Simulation summary

Calculations on ZnS (Pmmn) with DFT-r2SCAN yield a density of 3.806 g/cm^3, an average nearest-neighbor distance of 2.318 Å, a cell parameter a of 3.824 Å, a lattice constant b of 11.78 Å, a lattice constant c of 5.661 Å and a mean distance d_avg of the 4 nearest atoms from the Zn site of 2.343 Å. In experiments on ZnS (phase not stated), the density is 4.088 g/cm³ (single crystal, 300 K). Calculations on MoPt2 (Immm) (-0.8% biaxial strain in the (100) plane) with DFT-HSE06 yield a density of states within about 0.2 eV of the Fermi energy of 0.480 states/eV per atom, a mean magnitude of the group velocity on the Fermi surface of 6.491 10⁵ m/s, an energy difference ΔE with respect to the unstrained lattice of 3.500 meV per atom and a mean in-plane normal stress in the tension-positive convention of -4.910 GPa. Calculations on nickel(II) telluride (R-3m) with optB86b-vdW yield a volume of 21 Å^3/atom. As measured, NiTe (P63/mmc) has a volume of 18.15 Å³/atom (diffraction). With PET-OMAD-S (machine-learned potential), we obtain for GaPt₂LaGe (I4mm) a softest optical mode frequency at q = 0 (negative if unstable) of 64.41 cm-1. With DFT (LDA), we obtain for rocksalt lead selenide (-1.2% uniaxial strain parallel to [111]) a volume of 27 Å^3/atom. In the lab, unstrained PbSe (Fm-3m) shows a volume of 28.45 Å³/atom (120 K, diffraction). Calculations on Zn₅MgO₆ (P-3m1) (pressurized to 6 GPa) with r2SCAN+D3(BJ)-ATM (remark: without LO-TO splitting) yield an ω_max(Γ) of 644 cm-1. Calculations on PtNi2Cu3 (P-6m2) with DFT-HSE06 yield a density of states within about 0.2 eV of the Fermi energy of 0.430 states/eV per atom, a Voigt–Reuss–Hill shear modulus of 67.52 GPa, an E_VRH of 179.6 GPa, an elastic constant C11 of 295.6 GPa, an elastic constant C12 of 138.2 GPa and an elastic constant C13 of 109.7 GPa. With DFT-r2SCAN, we obtain for PbNa₂I₄ (Cmmm) (+2.4% biaxial strain in (001), no Poisson relaxation) an average nearest-neighbor distance of 3.263 Å, a shortest bond length from Na to its first coordination sphere of 3.281 Å and a d_max from Na to its first coordination shell of 3.337 Å. With DFT-PBEsol, we obtain for SbNO (P3₂) (remark: without LO-TO splitting) an ω_max(Γ) of 822 cm-1. Calculations on ordered In₀.₅Al₂.₅N₂As (R3) (+2.4% biaxial strain in (0001), no Poisson relaxation) with PET-OMAD-S (machine-learned potential) yield an energy difference ΔE with respect to the unstrained lattice of 14.98 meV per atom and a mean in-plane normal stress in the tension-positive convention of 5.973 GPa. With DFT-r2SCAN, we obtain for Ni₂LaP₂ (I4/mmm) a softest optical mode frequency at q = 0 (negative if unstable) of 83.62 cm-1. Calculations on SnGeO4 (P21212) with DFT-HSE06 yield a calculated bandgap energy of 3.3 eV. With vdW-DF, we obtain for IrLi (P-6m2) a density of states within about 0.2 eV of the Fermi energy of 0.713 states/eV per atom, an unscreened plasma energy averaged over polarisation directions of 7.035 eV, a Drude plasma frequency for light polarized in the basal plane of 8.603 eV, a ħω_p,c of 0.671 eV, a direction-averaged resistivity scaling figure of merit (ρ0λ) of 7.906 10⁻¹⁶ Ω m² and a basal-plane ρλ of 5.298 10⁻¹⁶ Ω m². Calculations on MgHgBeTe₃ (Imm2) with GAM (remark: without LO-TO splitting) yield an ω_max(Γ) of 407 cm-1. Calculations on Sc2AgC (R-3m) with MACE-MPA-0 (machine-learned potential) yield an elastic constant C44 of 28.32 GPa, a Voigt-Reuss-Hill Poisson ratio ν_VRH of 0.294, a polycrystalline longitudinal elastic wave velocity vl of 4.968 km/s, an isotropic aggregate VS of 2.682 km/s and a Debye temperature from elastic constants of 345.2 K. With DFT-r2SCAN, we obtain for Al₃NiRu₂ (P4/mmm) a density of states within about 0.2 eV of the Fermi energy of 0.530 states/eV per atom.